Computed values

formula	space group	case	method	remark	result	experiment
scandium tin lead nitride (Sc$_8$SnPb$_3$N$_2$)	Amm2	-	HSE06	-	density of states within about 0.4 eV of the Fermi energy 0.541 states/eV per atom	-
Ni-Hg-Au compound Ni$_{10}$HgAu	C2/m	+6.75% shear strain between [010] and [100]	r²SCAN	-	density of states within about 0.4 eV of the Fermi energy 1.042 states/eV per atom; spin polarisation near the Fermi level -68.45 %; largest atomic spin magnetic moment 0.762 μ_B	-
Pt-Al compound Pt$_2$Al	Pnma	+1.2% biaxial strain in the (010) plane	optPBE-vdW	-	density of states within about 0.4 eV of the Fermi energy 0.365 states/eV per atom	-
gold zinc cadmium oxide (Au$_4$ZnCdO$_8$)	F-43m	-	rSCAN	doubtful: the cells may be in different spin or electronic states, so their differences needn't come from the stated change	density of states within about 0.4 eV of the Fermi energy 0.858 states/eV per atom	-
silver bismuth antimonide (Ag$_8$Bi$_2$Sb)	C2/m	-	PBEsol	-	density of states within about 0.4 eV of the Fermi energy 0.291 states/eV per atom	-
Mg2Ga	P-62c	at 8 GPa	PBEsol	-	density of states within about 0.4 eV of the Fermi energy 0.318 states/eV per atom	-
molybdenum niobium sulfide (MoNbS$_4$)	Amm2	-	LDA	-	density of states within about 0.4 eV of the Fermi energy 0.382 states/eV per atom	-
cobalt platinum nickel silicide (CoPtNi$_6$Si$_8$)	Pm	-3% biaxial strain in the (001) plane	PBEsol	-	density of states within about 0.4 eV of the Fermi energy 0.266 states/eV per atom; strain energy per atom 17.25 meV atom⁻¹; average in-plane normal stress (+ tensile, − compressive) -7.625 GPa	-
TiW2TaCo8	P3m1	-	r²SCAN	-	density of states within about 0.4 eV of the Fermi energy 1.099 states/eV per atom; spin polarisation near the Fermi level -30.50 %; largest atomic spin magnetic moment 1.736 μ_B	-
Zr2NbReS8	Imm2	-0.75% uniaxial strain along [001]	r2SCAN+D3(BJ)	-	density of states within about 0.4 eV of the Fermi energy 0.298 states/eV per atom; strain energy per atom 0.485 meV atom⁻¹; σ (uniaxial, tension positive) -1.036 GPa	-
Co-Au-Cu-Bi compound CoAuCuBi$_3$	P-3m1	-1.6% biaxial strain in the (11-20) plane	BLYP	-	density of states within about 0.4 eV of the Fermi energy 0.699 states/eV per atom	-
Ag$_8$SbP$_2$	C2/m	on the lattice of Pd8SbP2	LDA	-	density of states within about 0.4 eV of the Fermi energy 0.252 states/eV per atom	-
tantalum sulfide (TaS$_2$)	P2$_1$/c	-	r²SCAN	-	density of states within about 0.4 eV of the Fermi energy 0.294 states/eV per atom	-
Sn4Zn2S3Se3	C2/m	at 4.5 GPa	SOGGA	-	density of states within about 0.4 eV of the Fermi energy 0.186 states/eV per atom	-
Fe-Pt-Pd-Ir compound FePtPd$_3$Ir$_3$	Pmm2	spins parallel	LDA	-	density of states within about 0.4 eV of the Fermi energy 1.195 states/eV per atom; spin polarisation near the Fermi level 0.53 %; largest atomic spin magnetic moment 2.494 μ_B	-
Ti-Mo-Pd compound Ti$_3$MoPd$_2$	P-3m1	at 8 GPa	r²SCAN	-	density of states within about 0.4 eV of the Fermi energy 0.913 states/eV per atom	-
Y$_7$LuC$_3$N	R3m	at 4.5 GPa	LDA	-	density of states within about 0.4 eV of the Fermi energy 0.810 states/eV per atom	-
Ta$_3$NbFe$_4$Co$_4$Ga$_4$	P-43m	at 6 GPa	PBEsol	-	density of states within about 0.4 eV of the Fermi energy 0.613 states/eV per atom; spin polarisation near the Fermi level 49.24 %; largest atomic spin magnetic moment 0.557 μ_B	-
Hf-Nb-In compound HfNb$_3$In$_2$	P1	-3% biaxial strain in the (001) plane	PBEsol	-	density of states within about 0.4 eV of the Fermi energy 0.745 states/eV per atom; strain energy per atom 25.71 meV atom⁻¹; average in-plane normal stress (+ tensile, − compressive) -7.595 GPa	-
hematophanite (Pb$_4$Fe$_3$O$_8$Cl)	-	at 6 GPa	WC	-	density of states within about 0.4 eV of the Fermi energy 0.399 states/eV per atom; spin polarisation near the Fermi level -48.67 %; largest atomic spin magnetic moment 3.712 μ_B	Pb4Fe3O8Cl (P4/mmm): ordered moment 3.94 μB (for Fe, at 10 K, by neutron diffraction, on a powder)
Fe5GaAl2	I4/mmm	-	TM	-	density of states within about 0.4 eV of the Fermi energy 0.874 states/eV per atom; spin polarisation near the Fermi level -27.10 %; largest atomic spin magnetic moment 2.168 μ_B	-
Hf-Fe-Zn compound Hf$_4$FeZn$_3$	P4/mmm	spins ferromagnetic	r²SCAN	-	density of states within about 0.4 eV of the Fermi energy 0.475 states/eV per atom; spin polarisation near the Fermi level 11.50 %; largest atomic spin magnetic moment 1.596 μ_B	-
Cs$_3$RbIr$_2$Cl$_2$Br$_{10}$	Pmm2	-	BEEF-vdW	-	density of states within about 0.4 eV of the Fermi energy 0.655 states/eV per atom; spin polarisation near the Fermi level -38.10 %; largest atomic spin magnetic moment 0.593 μ_B	-
TaNbZr2Ti4As4	Amm2	-	LDA	-	density of states within about 0.4 eV of the Fermi energy 0.691 states/eV per atom	-
HfZr$_3$STe$_7$	P3m1	at 6 GPa	HSE06+D3(BJ)	-	density of states within about 0.4 eV of the Fermi energy 0.223 states/eV per atom	-
magnesium molybdenum nitride (Mg$_3$MoN$_3$)	Cmcm	+0.8% biaxial strain in the (001) plane	r²SCAN	-	density of states within about 0.4 eV of the Fermi energy 0.092 states/eV per atom; strain energy per atom 1.175 meV atom⁻¹; average in-plane normal stress (+ tensile, − compressive) 2.315 GPa	-
Ti-Co compound Ti$_5$Co$_2$	C2/c	+2% uniaxial strain along [010]	HSE12s	doubtful: the average over energy may be far from the value at the Fermi level itself, and can even change the other way	density of states within about 0.4 eV of the Fermi energy 0.470 states/eV per atom	-
thiospinel NiCo$_2$S$_4$	-	-3% biaxial strain in the (001) plane	PBEsol	-	density of states within about 0.4 eV of the Fermi energy 0.498 states/eV per atom; strain energy per atom 21.13 meV atom⁻¹; average in-plane normal stress (+ tensile, − compressive) -8.194 GPa	-
Fe6PtPd	C2/m	P4/mmm order	optPBE-vdW	-	density of states within about 0.4 eV of the Fermi energy 1.225 states/eV per atom; spin polarisation near the Fermi level -35.66 %; largest atomic spin magnetic moment 2.598 μ_B	-
Hf-Fe-Al compound HfFe$_4$Al$_8$	I4/mmm	-	HSE06	-	density of states within about 0.4 eV of the Fermi energy 0.312 states/eV per atom; spin polarisation near the Fermi level -16.88 %; largest atomic spin magnetic moment 2.423 μ_B	-
Sb$_3$S$_3$O	P6$_3$/m	-	PBEsol	doubtful	density of states within about 0.4 eV of the Fermi energy 0.277 states/eV per atom	-
Cr-Pt compound CrPt	P4/mmm	-1% uniaxial strain along [001]	mBEEF	-	density of states within about 0.4 eV of the Fermi energy 0.995 states/eV per atom; largest atomic spin magnetic moment 2.846 μ_B; strain energy per atom 1.456 meV atom⁻¹; σ (uniaxial, tension positive) -3.063 GPa	unstrained CrPt (CuAu (L1_0) type, P4/mmm): ordered moment 2.24 μB (for Cr, 298 K, neutron diffraction)